ordered MnS0.25Se0.75 (space group Amm2) / r²SCAN (remark: not the ground state) / largest local spin magnetic moment μ_spin: 4.499 μB
MnCl3 (space group R-3) / LDA / largest local spin magnetic moment μ_spin: 3.513 μB
CdMnTe2 (space group Cm), +2% biaxial strain in the (001) plane / mBJ / largest local spin magnetic moment μ_spin: 4.227 μB
α-MnSO4, -2.4% (001) biaxial strain / optB86b-vdW / largest local spin magnetic moment μ_spin: 4.531 μB; vs experiment: unstrained MnSO4 (Cmcm): ordered moment 4.8 μB (for Mn, 4.2 K, neutron powder diffraction)